Task: estimate the PBEsol result for URuSn5 (P4/mmm).
Answer: calculated E_gap 0.00 eV

Q: What does LDA give for BClBrI (P21/m) (under biaxial strain of -1% in the (010) plane)?
A: The calculated E_gap is 3.20 eV.

Q: What does TPSS give for Hg3PbS2Se2 (Pmm2) (Amm2 ordering) (remark: doubtful: it includes the strain energy of another functional's geometry)?
A: The ΔHf is -0.17 eV per atom.

Q: What does TPSS give for SnPtS3Te (P3m1) (-1.6% uniaxial strain along [11-20])?
A: The DOS within ~0.2 eV of EF is 0.265 states/eV per atom.

Q: What does r2SCAN give for chromium antimonate (CrSbO4) (Cmmm)?
A: The VRH shear modulus G is 120.0 GPa, the VRH Young's modulus is 306.7 GPa, the largest atomic spin magnetic moment is 2.848 μ_B, the Voigt-Reuss-Hill Poisson ratio ν_VRH is 0.278, the longitudinal sound speed in the polycrystalline material is 8.005 km/s and the transverse elastic wave velocity in the polycrystal is 4.437 km/s.

Q: What does PET-MAD-S 1.6 (machine-learned potential) give for InSbF6 (C2/m) (+3% strain applied along the [100] axis)?
A: The V/N is 17.7 Å³ per atom.

Q: What does PBEsol give for Zn2CdSe3 (P3m1) (remark: doubtful)?
A: The low-frequency dielectric constant is 11.3.

Task: estimate the r2SCAN result for B2 CoTi (Pm-3m).
Answer: total magnetic moment per atom 0.43 μB/atom

Q: What does rVV10 give for C3H3N7O3 (P-1) (+0.8% biaxial strain in the (100) plane)?
A: The V/N is 10.8 Å³ per atom.
When unstrained C3H3N7O3 (P-1) is measured, the volume is 10.86 Å³/atom (150 K, diffraction).

Q: What does rVV10 give for C10H6Se2 (P-1) (pressure: 1 GPa)?
A: The calculated E_gap is 1.90 eV.

Q: What does optB88-vdW give for Al4CoRu3La2 (P-4m2) (at the lattice parameters of La2Ru3CoGa4)?
A: The DOS within ~0.2 eV of EF is 0.494 states/eV per atom.

Task: estimate the PBEsol result for ordered Hf0.5Ti0.5NbO4 (P2/m).
Answer: calculated E_gap 0.00 eV

Task: estimate the B3LYP result for delafossite CuGaO2 (R-3m).
Answer: calculated Eg^dir 4.098 eV
Experimentally, CuGaO2 (Pna21) has a band gap of 1.47 eV (powder, diffuse reflectance absorption edge).

Q: What does HSE12s give for Sc3As2Se (P-3m1)?
A: The calculated E_gap is 0.00 eV.

Q: What does PBEsol give for Ni4PtCo4 (I4/mmm)?
A: The a-axis lattice constant is 7.478 Å, the cell length c is 3.525 Å, the mass density is 11.22 g/cm³ and the nearest-neighbor distance averaged over all atoms is 2.410 Å.

Task: estimate the r2SCAN result for Ru3Ni2 (Immm).
Answer: mass density 11.24 g/cm³, nearest-neighbor distance averaged over all atoms 2.508 Å, a-axis lattice constant 2.629 Å, lattice constant b 3.689 Å, cell length c 12.82 Å and mean distance between the ruthenium site and the 12 closest atoms 2.612 Å

Q: What does HSE06 give for omega-phase titanium (+1% strain applied along the [0001] axis)?
A: The average electron speed at the Fermi level is 2.341 10⁵ m/s, the E(ε) − E(0) is 1.647 meV/atom and the σ (uniaxial, tension positive) is 2.942 GPa.

Task: estimate the GLLB-SC result for SnHf4S6Se4 (P3m1) (pressure: 0.5 GPa).
Answer: mh* (harmonic average over directions) 0.375 m0

Task: estimate the HSE06+D3 result for C4H12Br6O4Ta2 (P-1) (under biaxial strain of -1.5% in the (001) plane).
Answer: longest center-to-vertex distance in the Ta coordination polyhedron 1.812 Å and strain component in the direction normal to (001) 0.546 %

Task: estimate the SevenNet-l3i5 (machine-learned potential) result for Zr4HfC4N (I4/mmm).
Answer: lowest ω_opt(Γ) (< 0 if imaginary) 91.88 cm^-1

Q: What does HSE06 give for Al5InNP3As2 (Pm)?
A: The ΔHf is -0.54 eV per atom.

Q: What does r2SCAN give for TiMo3WC5 (Amm2)?
A: The DOS within ~0.2 eV of EF is 0.439 states/eV per atom.

Task: estimate the HSE06 result for In3ScSr2O8 (R-3m).
Answer: calculated Eg^dir 3.554 eV

Task: estimate the PET-OMat-S (machine-learned potential) result for Fe2Pt2PdNi (P4mm).
Answer: V/N 13.0 Å³ per atom

Q: What does PET-OMat-S (machine-learned potential) give for AlNiCoTi (P4/nmm)?
A: The V/N is 12.7 Å³ per atom.

Q: What does PBEsol give for Fr2TiH6 (P-3m1)?
A: The ΔHf is 0.00 eV per atom.

Task: estimate the r2SCAN result for In7Pd3 (Im-3m).
Answer: a-axis lattice constant 9.515 Å, mass density 8.659 g/cm³, nearest-neighbor distance averaged over all atoms 2.793 Å, shortest Pd nearest-neighbour distance 2.783 Å and longest center-to-vertex distance in the Pd coordination polyhedron 2.889 Å
In the lab, it shows a = 9.428 Å (Ru3Sn7 type, grown from In flux, powder XRD).

Q: What does r²SCAN+D3(BJ) give for AsSb5 (Cm) (-2.4% biaxial strain in the (001) plane)?
A: The V/N is 31.0 Å³ per atom.

Task: estimate the r2SCAN result for a sheet of Sb4S3Se3 (+4% biaxial strain in its plane).
Answer: electron effective mass m* 0.19 m0

Q: What does MACE-MPA-0 (machine-learned potential) give for Sn2CuNi8Pd (P3m1)?
A: The lowest ω_opt(Γ) (< 0 if imaginary) is 46.53 cm^-1.

Q: What does r2SCAN give for Ni2Ru5Si2Ge2 (P3m1)?
A: The DOS within ~0.4 eV of EF is 0.721 states/eV per atom.

Q: What does optPBE-vdW give for Pt8Ag (I4/mmm)?
A: The DOS within ~0.2 eV of EF is 1.253 states/eV per atom.